Li3VO4 [I-42m] by AM05 (remark: without LO-TO splitting) → maximum zone-center phonon frequency (no LO-TO splitting) 824 cm^-1; vs observed: Li3VO4 (Pmn21): highest zone-centre phonon = 884 cm⁻¹ (powder, infrared absorption)
BeHgS2 [Pmc21] by PET-MAD-S 1.6 (machine-learned potential) (remark: without LO-TO splitting) → maximum zone-center phonon frequency (no LO-TO splitting) 583 cm^-1
SnO2 [Pbca], biaxially strained by +1.5% in the (001) plane by PBEsol (remark: without LO-TO splitting) → maximum zone-center phonon frequency (no LO-TO splitting) 682 cm^-1; vs observed: unstrained SnO2 (rutile (cassiterite), P42/mnm): highest zone-centre phonon = 773 cm⁻¹ (Raman)
orthorhombic MgSiN2 [Pna21], biaxially strained by +2.25% in the (100) plane, cell otherwise fixed by PBEsol (remark: without LO-TO splitting) → maximum zone-center phonon frequency (no LO-TO splitting) 902 cm^-1; vs observed: unstrained MgSiN2 (wurtzite-derived orthorhombic, Pna21): highest zone-centre phonon = 1026 cm⁻¹ (powder, Raman)
TiNbCN [P4mm] by PBEsol (remark: without LO-TO splitting) → maximum zone-center phonon frequency (no LO-TO splitting) 688 cm^-1
Al5N3O3 [Pmm2] by PBEsol (remark: without LO-TO splitting) → maximum zone-center phonon frequency (no LO-TO splitting) 998 cm^-1
InGaNBi [P3m1] by AM05 (remark: without LO-TO splitting) → maximum zone-center phonon frequency (no LO-TO splitting) 515 cm^-1
ordered Cs0.5Rb0.5HgBi [P4mm] by LDA (remark: without LO-TO splitting) → maximum zone-center phonon frequency (no LO-TO splitting) 107 cm^-1
Mg2La [Fd-3m] by HSE06 (remark: without LO-TO splitting) → maximum zone-center phonon frequency (no LO-TO splitting) 289 cm^-1
MgYAuAg [F-43m] by PBEsol (remark: without LO-TO splitting) → maximum zone-center phonon frequency (no LO-TO splitting) 214 cm^-1
AlGa3N3As [Cm], on the lattice of AlGa3N3P by SevenNet-0 (machine-learned potential) (remark: without LO-TO splitting) → maximum zone-center phonon frequency (no LO-TO splitting) 578 cm^-1
Sr6S5Se [C2/m], +0.75% biaxial strain in the (001) plane by PBEsol (remark: without LO-TO splitting) → maximum zone-center phonon frequency (no LO-TO splitting) 233 cm^-1
Y3PtZn2 [P4/mmm] by PBEsol (remark: without LO-TO splitting) → maximum zone-center phonon frequency (no LO-TO splitting) 186 cm^-1
In3N2P [P3m1], +2% strain applied along the [11-20] axis by SevenNet-0 (machine-learned potential) (remark: without LO-TO splitting) → maximum zone-center phonon frequency (no LO-TO splitting) 476 cm^-1
HfCo2In [Fm-3m] by PBEsol (remark: without LO-TO splitting) → maximum zone-center phonon frequency (no LO-TO splitting) 212 cm^-1
ordered Hf0.5Zr0.5O2 [Pmn21], +3% strain applied along the [100] axis by PBEsol (remark: without LO-TO splitting) → maximum zone-center phonon frequency (no LO-TO splitting) 677 cm^-1
TaCr2Mn [F-43m], biaxially strained by +2.4% in the (111) plane, cell otherwise fixed by PET-OMat-S (machine-learned potential) (remark: without LO-TO splitting) → maximum zone-center phonon frequency (no LO-TO splitting) 262 cm^-1
Ti2NiGa [P4/mmm] by MACE-MPA-0 (machine-learned potential) (remark: without LO-TO splitting) → maximum zone-center phonon frequency (no LO-TO splitting) 243 cm^-1
SbScSe2Te [Cm] by rVV10 (remark: without LO-TO splitting) → maximum zone-center phonon frequency (no LO-TO splitting) 238 cm^-1
Li2CdSnBr6 [R3] by HSE06 (remark: without LO-TO splitting) → maximum zone-center phonon frequency (no LO-TO splitting) 218 cm^-1
Li2HgSiSe2Te2 [Fmm2], shear strain of +1.2% between the [010] and [100] directions by HSE06 (remark: without LO-TO splitting) → maximum zone-center phonon frequency (no LO-TO splitting) 413 cm^-1
Pt2Al3 [I4/mmm], on the lattice of Ru2Al3 by PET-MAD-S 1.6 (machine-learned potential) (remark: without LO-TO splitting) → maximum zone-center phonon frequency (no LO-TO splitting) 389 cm^-1
Nb2TaMo [Pmmm] by PBEsol (remark: without LO-TO splitting) → maximum zone-center phonon frequency (no LO-TO splitting) 238 cm^-1
ZrOHI [R-3m], on the lattice of ThOHI by MACE-MPA-0+D3(BJ) (machine-learned potential) (remark: without LO-TO splitting) → maximum zone-center phonon frequency (no LO-TO splitting) 731 cm^-1